With r2SCAN+rVV10, we obtain for a sheet of boron phosphide (Fmm2, #42) (5 ML) an E_vac − E_VBM of 5.37 eV.
Experiment gives SiO2 (quartz, P3121) a mean surface energy of 0.78 J/m² (powder). With DFT (PBEsol), we obtain for the (0001) alpha-quartz silicon dioxide surface (d_slab = 10.9 Å) a γ_surf of 2.40 J/m^2.
In the lab, ZrO2 (P21/c) shows a band gap of 5.5 eV. Calculations on m-zirconium dioxide with DFT-LDA yield a calculated largest energy gap near the Fermi level of 3.459 eV and a calculated E_LUMO − E_HOMO of 3.459 eV.
Calculations on the (110) zincblende aluminium phosphide surface (F-43m, #216) (d_slab = 5.8 Å) with DFT (r2SCAN) (remark: doubtful: it includes the strain energy of another functional's geometry) yield a γ_surf of 1.11 J/m^2.
With DFT (r2SCAN), we obtain for the (100) SnSiGe2 surface (Pmn21, #31) (hydrogen-terminated film, 4.1 Å thick) a surface energy referenced to the bulk and molecular H2 of 0.288 J/m^2.
With DFT-LDA, we obtain for a neutral Te interstitial in As2Te3 (C2/m) (30-atom cell, Te-rich) (remark: doubtful: it includes the strain energy of another functional's geometry) an E_f of 2.08 eV.
With DFT (PBEsol), we obtain for the (111) body-centered cubic tantalum metal surface (d_slab = 8.5 Å) a mean nearest-neighbour (NN) spacing of 2.692 angstrom, a slab thickness d between the centres of the outermost atoms of 6.972 angstrom and a minimum nearest-neighbour distance of 2.612 angstrom.
In experiments on bulk CuScO2 (3-layer polytype, R-3m), the optical gap is 3.88 eV (powder, UV-vis absorption spectra). With DFT (PBE), we obtain for the (11-20) 2H-copper scandium oxide surface (P63/mmc, #194) (d_slab = 6.4 Å) a calculated direct gap E_g,dir of 2.195 eV.
Calculations on the (110) surface of WGeSi (I4mm) (9.2 Å film) with rev-vdW-DF2 (remark: doubtful: it includes the strain energy of another functional's geometry) yield a γ_surf of 2.16 J/m^2.
Experiment gives AlAs (F-43m) a smallest direct gap of 3.13 eV. Calculations on zinc-blende AlAs (F-43m) with PBEsol+D3 yield a calculated direct gap E_g,dir of 1.831 eV.
Calculations on Ta2Nb2PN3 (C2, #5) with PET-MAD-S 1.6 (machine-learned potential) yield a cell volume per atom of 12.2 Å³ per atom.
With WC, we obtain for an arsenic substitutional on sulfur in Cd2SSe (P4/mmm, #123) (25% As doping) (remark: doubtful) a N(E) within ~0.4 eV of E_F of 0.310 states/eV per atom.
Calculations on Na2CuAgCo4O8 (P-1, #2) with DFT (PBEsol) (remark: doubtful: it relaxed to a cell whose proportions differ from the given one's by over 8%) yield a ΔE_f of -1.03 eV/atom.
With revPBE+D3(BJ), we obtain for Mg3H2Cl4 (I4/mmm, #139) an average electron effective mass of 0.38 m0.
With PBE+D3(BJ), we obtain for a sheet of 3R-MoSSe (2 ML) a cleavage energy E_cl of 0.61 J/m^2.
With optB86b-vdW, we obtain for Ru2Pt5Ge2Si2 (P3m1, #156) (remark: doubtful: it includes the strain energy of another functional's geometry) a ΔE_f of -0.26 eV/atom.
With hybrid DFT (HSE06), we obtain for a (010) film of RuTe2 (about 13 Å thick, with Se for the outermost Te) a calculated E_g of 0.80 eV.
With MACE-MPA-0 (machine-learned potential), we obtain for a neutral germanium antisite on the hafnium site in scheelite-type hafnium germanate (relative to the pure elements, supercell of 24 atoms) an E_f of 8.15 eV.
With MACE-MPA-0 (machine-learned potential), we obtain for Ti2NbN3 (Immm, #71) a VRH shear modulus G of 128.7 GPa and a VRH Young's modulus of 332.9 GPa.
With DFT (PBE), we obtain for a (0001) film of Cu3Sn (approximately 8 Å thick, with Rh on the outermost Sn sites) (remark: doubtful) a N(E) within ~0.2 eV of E_F of 0.346 states/eV per atom.
Calculations on the (001) SiGe surface (C2/c, #15) (hydrogen-terminated film, 8.3 Å thick) with DFT (PBE) (remark: doubtful: it includes the strain energy of another functional's geometry) yield a surface energy referenced to the bulk and molecular H2 of 0.533 J/m^2.
With PET-OMat-S (machine-learned potential), we obtain for a selenium substitutional on arsenic in Mg2AsH (P4/mmm, #123) (1 of 8 replaced) a substitution energy E_sub of -0.49 eV.
With DFT (PBE), we obtain for Sn2GeSi (R3m, #160) a lowest Γ-point phonon frequency excluding acoustic modes (imaginary reported as negative) of 45.76 cm-1.
Experimentally, TiO2 (phase not stated) has a formation enthalpy of -939.7 kJ/mol (298.15 K). Calculations on titania (P3121, #152) with DFT (r2SCAN) yield a ΔE_f of -3.19 eV/atom.